crystal & space group & case & functional & remark & top optical phonon [cm⁻¹] & expt. \\
\hline
ordered Sn0.1Ge0.3Si0.6 & I-4m2, No. 119 & - & MACE-MPA-0 (machine-learned potential) & without LO-TO splitting & 389 & - \\
CdHf5 & P4/mmm, No. 123 & -1% uniaxial strain parallel to [100] & SevenNet-l3i5 (machine-learned potential) & without LO-TO splitting & 129 & - \\
TaW2 & Cmcm, No. 63 & - & HISS & without LO-TO splitting & 221 & - \\
Al2O6W & P-31m, No. 162 & (0001) in-plane biaxial strain of -3.6%, no out-of-plane cell relaxation & r²SCAN & without LO-TO splitting & 962 & - \\
rock-salt BaO & Fm-3m, No. 225 & -1.2% biaxial strain parallel to (001) & PBEsol & without LO-TO splitting & 112 & unstrained BaO (Fm-3m): highest zone-centre phonon 146 cm⁻¹ (infrared TO mode) \\
HgSSe4Zn4 & R3m, No. 160 & - & PET-OMAD-S (machine-learned potential) & without LO-TO splitting & 314 & - \\
Al2Cu2S3Te & C2, No. 5 & +2.25% biaxial strain parallel to (100) & r²SCAN & without LO-TO splitting & 417 & - \\
B2Co3Y & P6/mmm, No. 191 & at a pressure of 20 GPa & HSEsol & without LO-TO splitting & 702 & - \\